Computed values

Within DFT (PBEsol), the Ba2PrSbO6 (10-10) surface (space group #148) (d_slab = 3.5 Å) is found to have a surface energy σ of 0.91 J m-2.

Within r2SCAN meta-GGA, a neutral Ge vacancy (site 3 of 3) in Ge5Si2C (space group Cmm2) (32-atom cell) is found to have a density of states N(E) averaged over approximately E_F ± 0.4 eV of 0.224 states/eV per atom.

Within DFT (PBEsol), the Pb_Sb defect (site 2 of 2) in La8Sb5Te (space group #82) (1/10 substitution) is found to have a substitutional energy of 1.25 eV.

Within r2SCAN+D4, the N_O defect (3-fold site) in Sr2InSbO6 (space group #12) (1/18 substitution) is found to have a calculated widest band gap in the vicinity of the Fermi level of 1.240 eV and a calculated E_gap (HOMO-LUMO) of 1.240 eV. In experiments on undoped Sr2InSbO6 (P21/c), the band gap is 4.2 eV (powder, diffuse reflectance).

RhAsP (space group #14) was studied in DFT (PBEsol), where its orientationally averaged effective hole mass (harmonic average) equals 0.239 m_e and its median photon energy of the optical transitions equals 2.881 eV.

Within PBEsol+DMFT, the Co_Hf[0] defect (8-fold site) in Hf3RhCo2 (space group #123) (24 atoms/cell) is found to have a long-time d-shell moment in the paramagnet (maximum over sites) of 1.424 μ_B and a largest unscreened (instantaneous) d-shell local moment of 1.821 μ_B.

Within DFT (PBEsol), the V_Ce[0] defect in CeCo3B2 (space group #191) (36 atoms/cell) is found to have a mean outward NN displacement Δr around the defect of -0.006 Å and a largest host-atom relaxation distance of 0.501 Å.

Within r2SCAN meta-GGA, the Ga_As defect (site 1 of 3) in CuGe3As4 (space group #31) (1/16 substitution) is found to have a density of states N(E) averaged over approximately E_F ± 0.4 eV of 0.286 states/eV per atom.

Sc3Sn (space group #221) was studied in PET-MAD-S 1.6 (machine-learned potential), where its atomic volume equals 22.8 Å³ per atom.

Within HISS, the Re_Ru defect (next to 5 As and 1 P) in Ru2As3P (space group #6) (1/8 substitution) is found to have a calculated E_gap (HOMO-LUMO) of 0.608 eV, a net spin magnetic moment per cell of 1 μ_B and a largest single-site spin moment (m_max) of 0.704 μ_B.

Within HSE06 hybrid DFT, the Ta2W (001) surface (space group #139) (d_slab = 9.8 Å) is found to have a vacuum work function of 3.96 eV.

Within r2SCAN meta-GGA, IrPd3Zn4 (space group P4/mmm) is found to have a unit cell dimension a of 3.050 Å, a unit-cell edge length c of 11.92 Å, a density of 11.58 g cm⁻³, a ⟨d_NN⟩ of 2.607 Å and a mean separation ⟨d⟩ between iridium and its 8 closest neighbors of 2.596 Å.

Ni3CuAl2 (space group #65) was studied in MS-B86bl (remark: doubtful: it includes the strain energy of another functional's geometry), where its ΔE_f equals -0.45 eV per atom.

Within MACE-MPA-0 (machine-learned potential), the Ba2Cu2O3 (100) surface (space group #12) (d_slab = 19.4 Å) is found to have a surface energy σ of 0.54 J m-2.

Within rev-vdW-DF2, Al2GaS3 (space group #12) is found to have an atomic volume of 22.0 Å³ per atom.

Within HSE06 hybrid DFT, Mo substituting for Co in C15 TiCo2 (space group Fd-3m) (1 in 16) is found to have a substitutional energy of -0.60 eV.

The As_Sb defect in Sn2Sb2Se5 (space group #164) (1/8 substitution) was studied in SevenNet-l3i5 (machine-learned potential) (remark: doubtful: it includes the strain energy of another functional's geometry), where its substitutional energy equals 0.46 eV.

Ba6Au3Sb2As (space group Immm) was studied in DFT (PBEsol) (remark: doubtful), where its static relative permittivity equals 33.5.

the MgRuCoSi (110) surface (space group #216) (d_slab = 6.2 Å) was studied in HISS, where its vacuum work function equals 4.16 eV.

MgSc5Cu3Ni3 (space group #44) was studied in DFT (PBEsol), where its atomic volume equals 15.7 Å³ per atom.

Within HSE12, MgAl4O7 (space group #15) is found to have a calculated widest band gap in the vicinity of the Fermi level of 6.695 eV and a calculated E_gap (HOMO-LUMO) of 6.695 eV.

Within PET-MAD-S 1.6 (machine-learned potential), NbV6Mo2 (space group #12) is found to have a bulk modulus K of 159 GPa.

The (010) surface of La2CuSn6 (space group Amm2) (4.5 Å film) was studied in r2SCAN meta-GGA (remark: doubtful), where its density of states N(E) averaged over approximately E_F ± 0.2 eV equals 0.593 states/eV per atom.

Within HSE06 hybrid DFT, Y2S2Se (space group Immm) is found to have an effective mass of electrons of 0.44 m_e.